Simulation summary

## U2Mo [P6/mmm]
DFT (PBE) results
volume: 18.4 Å³/atom

## HfSiTe [P4/nmm]
HSE06+D3 results
volume: 20.2 Å³/atom
expt.: volume = 21.84 Å³/atom (diffraction)

## ZrAl4 [P4/nmm]
r2SCAN meta-GGA results
volume: 17.0 Å³/atom

## MnZrBr6 [P-31c]
PBEsol+DMFT at 600 K, paramagnetic results
largest instantaneous local moment along one axis by DMFT: 4.86 μB
paramagnet's largest lasting local moment along one axis by DMFT: 4.8 μB
gap of the paramagnet by DMFT: 2.3 eV

## NaFeCrO5 [C2/c], transition: Néel
r2SCAN linear response, Monte Carlo results
Néel temperature by linear response: 333 K

## B13C2 [R-3m]
r2SCAN meta-GGA results
density: 2.46 g/cm³
cohesive energy: 6.47 eV/atom
states at Fermi level: 0.221 per eV per atom
expt.: B6.5C (alloy, R-3m): density = 2.44 g/cm³ (X-ray)

## Cr2AsP3 [C2/m]
r2SCAN meta-GGA results
net moment: 0.00 μB/atom

## IrIn4I [P4/nbm]
r2SCAN meta-GGA results
net moment: 0.00 μB/atom

## NaZr2Zn6 [P6/mmm]
r2SCAN meta-GGA results
volume: 18.5 Å³/atom

## CaMo2O7 [Cmme]
r2SCAN meta-GGA results
bulk modulus: 23 GPa

## Li2B4O7 [C2]
DD-r2SCANH results
excess of the least direct gap over the band gap by DD-r2SCANH: 0.02 eV

## Mg2FeGa3S8 [Imm2]
r2SCAN meta-GGA results
density: 3.55 g/cm³
cohesive energy: 3.80 eV/atom

## PbCu2O4 [I41/a]
DFT (PBE) results
net moment: 0.00 μB/atom

## WS4 [Cm]
r2SCAN+rVV10 results
volume: 20.7 Å³/atom

## Cs3NiGeO5 [Cc]
r2SCAN+U results
volume: 22.4 Å³/atom

## Li2MnCl4 [Imma]
HSE06 hybrid DFT results
narrowing of the HSE06 gap on aligning the spins: 0.72 eV
HSE06 gap with parallel spins: 4.79 eV

## As2TeSe2 [C2]
r2SCAN+D4 results
volume: 30.3 Å³/atom

## MnFeB [Fmmm]
r2SCAN meta-GGA results
net moment: 1.52 μB/atom

## NaSrSb [P-62m]
r2SCAN+rVV10 results
density: 4.09 g/cm³
energy above competing phases: -79 meV/atom
cohesive energy: 2.99 eV/atom

## MnPtF6 [R-3]
r2SCAN+rVV10 results
volume: 12.7 Å³/atom
expt.: volume = 13.30 Å³/atom (diffraction)

## Ce2Rh3Si [R-3m]
r2SCAN meta-GGA results
largest atomic moment: 0.44 μB
magnetisation: 0.00 T
size of the spin polarisation at Fermi level: 0.0 %
lead of parallel spins over the best other order: -2 meV per magnetic atom

## Ge2SbTe2 [R3m]
r2SCAN+D4 results
energy of formation: -0.03 eV/atom

## PrMnO3 [Pnma]
r2SCAN+U results
volume: 12.2 Å³/atom
expt.: volume = 12.01 Å³/atom (diffraction)

## K2AgVSe4 [Fddd]
HSE06 hybrid DFT results
calculated least direct gap: 1.59 eV

## Cs4CaCr3I12 [Im-3], transition: Curie
r2SCAN fit to orders, Monte Carlo results
Curie temperature by the fit to orders: 350 K

## SrAg2SiTe4 [I-42m]
HSEsol results
calculated least direct gap: 0.38 eV
density: 5.84 g/cm³

## Fe2O(PO4) [C2/c], element: Fe
PBEsol+U+V (U and V by linear response) results
band gap by PBEsol+U+V: 2.58 eV

## TiOF [P4/mmm]
r2SCAN meta-GGA results
remark: the magnetic order is undecided
largest atomic moment: 0.22 μB
magnetisation: 0.00 T
size of the spin polarisation at Fermi level: 0.0 %
lead of parallel spins over the best other order: -3 meV per magnetic atom

## AcAl2Sn2 [I4/mmm]
r2SCAN meta-GGA results
energy of formation: -0.24 eV/atom

## Hg2SnSe4 [Pmn21]
r2SCAN meta-GGA results
net moment: 0.00 μB/atom

## CaBiF6 [R-3]
r2SCAN meta-GGA results
volume: 17.6 Å³/atom

## double perovskite Sr2AlTaO6 [Fm-3m]
HSE06 hybrid DFT results
volume: 11.8 Å³/atom